Computed values

compound	space group	case	theory	remark	energy of formation [eV per atom]	measured
PtS8Sn2Zr	P3m1	-	DFT-LDA	doubtful: it includes the strain energy of another functional's geometry	-0.83	-
Ir3Pd3ScY5	Imm2	-	DFT-LDA	doubtful: it includes the strain energy of another functional's geometry	-0.89	-
Li2O6RuSc	Fm-3m	-	r2SCAN meta-GGA	-	-1.80	-
InLiPd2	Fm-3m	-	WC	-	-0.59	-
AgAu2CoIn	P3m1	-	DFT (PBEsol)	-	0.14	-
Mg3CdO4	R-3m	-	DFT (PBEsol)	-	-2.35	-
B1 hafnium nitride	-	-	RPA@r2SCAN	-	-1.77	formation enthalpy -373.6 kJ/mol, or -1.936 eV/atom (298 K, Kubaschewski thermochemical tables)
magnesium gallium selenide	R3m	-	DFT (PBEsol)	-	-0.65	-
Au2Pd3Ti	Cmmm	-	HSE06 hybrid DFT	-	-0.52	-
ClF3H2Li6	Cm	-	WC	doubtful: it includes the strain energy of another functional's geometry	-1.85	-
AgCu2Ga	P4/mmm	-	PET-OMat-S (machine-learned potential)	-	-0.01	-
AlCr3Pt12	P4/mmm	-	OFR2	doubtful: it includes the strain energy of another functional's geometry	-0.37	-
Cs3FeO4	I4/mmm	-	vdW-DF-C09	doubtful: it includes the strain energy of another functional's geometry	-1.54	-
TiWN	P4/nmm	-	HSE06 hybrid DFT	-	-1.04	-
BiCl6KMn	P312	-	PET-OMat-S (machine-learned potential)	-	-1.47	-
Li6PO5Cl	F-43m	-	DFT-LDA	-	-2.46	-
HfZr2Ni4As4	Pm	-	r2SCAN meta-GGA	-	-0.85	-
Ti2MnIr2PdSn2	P-4m2	-	DFT-LDA	doubtful: it includes the strain energy of another functional's geometry	-0.49	-
ErSH	P-6m2	-	DFT (PBEsol)	-	-1.48	-
C3GaHf4	P6_3/mmc	-	DFT (PBEsol)	-	-0.95	-
U2Fe3Ge	P63/mmc	-	MACE-MPA-0 (machine-learned potential)	-	-0.26	-
Ge3Mo4W	I4/mcm	-	r2SCAN meta-GGA	-	-0.05	-
TaCo5Zn4	P4/mmm	-	MACE-MPA-0 (machine-learned potential)	-	-0.06	-
C10Cl8	P21/c	-	r2SCAN+D3(BJ)-ATM	-	-0.09	-
Bi2MgTe4	R-3m	-	rev-vdW-DF2	-	-0.41	-
Rh8Al5Ga3	P1	P1 order with 58% unlike pairs	PET-OMAD-S+D3(BJ) (machine-learned potential)	-	-0.82	-
Ni12AlSi3	P4/mmm	-	r2SCAN meta-GGA	-	-0.43	-
Co2FeNiPt4	P2/m	-	PET-OMat-S (machine-learned potential)	-	-0.14	-
In2Pd4Sb2Ti3Zr	C2	-	r2SCAN meta-GGA	-	-0.66	-
S2SbSnY4	P2/m	-	vdW-DF3-opt2	-	-1.57	-
FeS5Ta2Te	Cm	-	HSE06 hybrid DFT	doubtful: it includes the strain energy of another functional's geometry	-0.82	-
Cl5La2Na2Sb	I4/mmm	-	rev-vdW-DF2	-	-1.83	-